LaPdNiZn in R3m
functional: LDA
cell volume per atom: 18.1 Å3/atom

Ca2CuO3 (dicalcium cuprate) in Immm
functional: r2SCAN
cell volume per atom: 12.4 Å3/atom
experimental value: volume 12.56 Å³/atom (diffraction)